First-principles data

Crystal  Space group  Case  observed  Method  Calculated maximum gap around the Fermi energy [eV]  Calculated gap between the highest occupied and lowest unoccupied levels [eV]
SnGe5SeTe5  P1, no. 1  antimony replacing tin, site fraction 1/4  -  optB88-vdW  0.484  0.000
RbEuAsS3  P21/c, no. 14  sodium replacing rubidium, site fraction 1/4  undoped RbEuAsS3 (P21/c): band gap = 2.0 eV  r²SCAN  0.344  0.344
RbCdGeAs2  P-1, no. 2  -  -  TASK  1.665  1.665
SrCaMnO4  I4mm, no. 107  neutral strontium vacancy defect, 28-atom simulation cell  -  GGA-PBEsol  0.508  0.000